Calculated properties

kesterite AgCuSe4SnZn by r2SCAN+rVV10 => distance to the next valence band 0.00 eV
Ce3NaRb4Se8 (R-3m) by r2SCAN+rVV10 => volume 31.7 Å³/atom
La2O6Te (P212121) by DFT-r2SCAN => elastic constant (C11) 193 GPa, elastic constant (C12) 88.4 GPa, elastic constant (C13) 96.0 GPa, elastic constant (C22) 172 GPa, elastic constant (C23) 74.7 GPa, elastic constant (C33) 166 GPa
F2H4O (P21/c) by DFT-HSE06 => calculated band gap 9.50 eV
F6SnTi (C2/m) by DFT-r2SCAN => gap slope with pressure -173 meV/GPa, calculated gap slope with log volume 1.33 eV, calculated least direct gap slope with log volume 0.99 eV, hydrostatic bulk modulus 7.7 GPa
ordered RbBr0.8Cl0.2 (I4/mmm) by r2SCAN + SOC => r2SCAN gap with the coupling 4.85 eV
Cu10Fe2S13Sb4 (I-42m) by DFT-r2SCAN => hole mass (in the ab plane) 1.8 m_e, hole mass (along c) 4.4 m_e
Al5SrZn7 (Imm2) by DFT-r2SCAN => interband ε2 (0.5 eV) 128, interband ε2 (0.75 eV) 97, interband ε2 (1 eV) 72, interband ε2 (1.25 eV) 59, interband ε2 (1.5 eV) 50, interband ε2 (2 eV) 32
AuIn2La8 (C2/m) by DFT-r2SCAN => bulk modulus 39 GPa
C10H20CdN10O10 (P-1) by r2SCAN+rVV10 => field gradient Vzz (Cd) 3.60 ×10²¹ V/m², field gradient's asymmetry (Cd) 0.47
BiIn (P63mc) by r2SCAN+rVV10 => states at the Fermi level 0.021 per eV per atom
Ba2FeO6W (R-3m) by r2SCAN+U => largest spin moment within a sphere 3.46 μB; vs experimental value: Ba2FeO6W (I4/m): ordered moment = 3.49 μB (for Fe, 10 K, neutron powder diffraction)